Computed values

compound & symmetry & functional & remark & result & experiment \\
\hline
KTl₂AlF₆ & Fm3̄m, No. 225 & HSE06 hybrid DFT & - & calculated minimum direct energy gap 5.83 eV; calculated energy gap including spin-orbit interaction 5.60 eV & - \\
lithium indium telluride & R3̄m, No. 166 & HSE06 hybrid DFT & - & calculated minimum direct energy gap 0.55 eV & LiInTe2 (chalcopyrite, I-42d): band gap = 1.46 eV \\
AuAlTe₂ & I4̄2d, No. 122 & HSE06+D3 & - & calculated minimum direct energy gap 1.40 eV; calculated energy gap including spin-orbit interaction 1.22 eV; ρ_calc 6.97 g/cm^3; E_hull (compound itself excluded from the hull) 25 meV per atom & - \\
CaNb₂O₄ & Pbcm, No. 57 & HSE06 hybrid DFT & - & calculated minimum direct energy gap 2.40 eV; calculated energy gap including spin-orbit interaction 2.14 eV; ρ_calc 5.52 g/cm^3; E_hull (compound itself excluded from the hull) 18 meV per atom & - \\
TiSnO₄ & Cmm2, No. 35 & HSE06 hybrid DFT & - & calculated minimum direct energy gap 3.61 eV; calculated energy gap including spin-orbit interaction 3.61 eV & - \\
GeAs₂Te₄ & R3̄m, No. 166 & HSE06 hybrid DFT & - & calculated minimum direct energy gap 0.67 eV & - \\
germanium disulfide & Ibam, No. 72 & HSE06+D3 & - & calculated minimum direct energy gap 3.29 eV; ρ_calc 3.06 g/cm^3; E_hull (compound itself excluded from the hull) 40 meV per atom & GeS2 (phase not stated): density = 3.01 g/cm³ \\
RbBaSr₃MgSbTe₄ & P4/nmm, No. 129 & HSE06 hybrid DFT & - & calculated minimum direct energy gap 0.81 eV & - \\
Sn(NH₃)ICl & P1̄, No. 2 & HSE06 hybrid DFT & - & calculated minimum direct energy gap 2.57 eV & - \\
SnGe2O6 & P-31m & HSE06 hybrid DFT & - & calculated minimum direct energy gap 3.49 eV & - \\
GaPa₃N₆ & Cmc2₁, No. 36 & r²SCANh & - & calculated minimum direct energy gap 2.89 eV; calculated energy gap including spin-orbit interaction 2.60 eV; ρ_calc 10.14 g/cm^3; E_hull (compound itself excluded from the hull) 43 meV per atom & - \\
ErCoH₆ & R3̄m, No. 166 & r2SCAN meta-GGA & 4f levels left out & calculated minimum direct energy gap 1.77 eV & - \\
alpha-lithium metaborate & - & r²SCAN+rVV10 & - & calculated minimum direct energy gap 6.19 eV & optical gap = 7.56 eV (vacuum-UV transmission cutoff) \\
La₃CI₆ & P1̄, No. 2 & HSE06 hybrid DFT & - & calculated minimum direct energy gap 1.25 eV & - \\
NaInTe₂ & R3̄m, No. 166 & HSE06 hybrid DFT & - & calculated minimum direct energy gap 0.90 eV; ρ_calc 5.40 g/cm^3; E_hull (compound itself excluded from the hull) 74 meV per atom & - \\
AlTi₃Si₃O₁₂N & R3, No. 146 & r2SCAN meta-GGA & - & calculated minimum direct energy gap 3.18 eV & - \\
TcTeSe & F4̄3m, No. 216 & HSE06 hybrid DFT & - & calculated minimum direct energy gap 0.63 eV & - \\
PbThTe₃ & Fddd, No. 70 & HSE06 hybrid DFT & - & calculated minimum direct energy gap 2.39 eV; ρ_calc 6.67 g/cm^3; E_hull (compound itself excluded from the hull) 13 meV per atom & - \\
Bi₂MoO₆ & Aea2, No. 41 & HSE06 hybrid DFT & - & calculated minimum direct energy gap 3.51 eV; ρ_calc 7.85 g/cm^3; E_hull (compound itself excluded from the hull) -4 meV per atom & Bi2MoO6 (γ, Pca21): density = 8.26 g/cm³ (observed density) \\
Zn₂Ge₃Te₅ & R3m, No. 160 & HSE06 hybrid DFT & - & calculated minimum direct energy gap 1.41 eV; calculated energy gap including spin-orbit interaction 1.12 eV & - \\
cadmium diarsenide & I4₁22, No. 98 & HSE06 hybrid DFT & - & calculated minimum direct energy gap 1.50 eV & - \\
La₂B₈O₁₅ & P2/c, No. 13 & HSE06 hybrid DFT & - & calculated minimum direct energy gap 7.12 eV & - \\
PbSnS₂ & Pmc2₁, No. 26 & HSE06+D3 & - & calculated minimum direct energy gap 1.45 eV; ρ_calc 6.75 g/cm^3; E_hull (compound itself excluded from the hull) -3 meV per atom & PbSnS2 (teallite, Pnma): density = 6.501 g/cm³ \\
TmAuTe₂ & C2/m, No. 12 & r²SCAN+rVV10 & 4f levels left out & calculated minimum direct energy gap 0.84 eV & - \\
Ge₂TeI₂ & R3̄m, No. 166 & HSE06 hybrid DFT & - & calculated minimum direct energy gap 1.64 eV & - \\
NaBaTiNbO₆ & Cm, No. 8 & HSE06 hybrid DFT & - & calculated minimum direct energy gap 3.68 eV; ρ_calc 5.23 g/cm^3 & - \\
selenium dioxide & P4₂/mbc, No. 135 & HSE06 hybrid DFT & - & calculated minimum direct energy gap 5.34 eV; calculated energy gap including spin-orbit interaction 5.05 eV & - \\
DyInI₃Br & Pc, No. 7 & HSE06 hybrid DFT & 4f levels left out & calculated minimum direct energy gap 3.22 eV; calculated energy gap including spin-orbit interaction 3.04 eV & - \\
Na4Li2WNiAs4 & I222 & HSE06 hybrid DFT & - & calculated minimum direct energy gap 1.07 eV & - \\
ordered Mg₀.₅Cd₀.₅SnP₂ & I4̄, No. 82 & HSE06 hybrid DFT & - & calculated minimum direct energy gap 1.72 eV & - \\
2H-gallium antimonide & - & HSE06 hybrid DFT & - & calculated minimum direct energy gap 0.70 eV; ρ_calc 5.50 g/cm^3; E_hull (compound itself excluded from the hull) 12 meV per atom & GaSb (F-43m): density = 5.6 g/cm³ (solid at its melting point); GaSb (P63mc): band gap = 0.84 eV (nanostructure, monochromated valence EELS onset) \\
NaV2Co2Sb3 & P3m1 & HSE06 hybrid DFT & - & calculated minimum direct energy gap 0.45 eV & - \\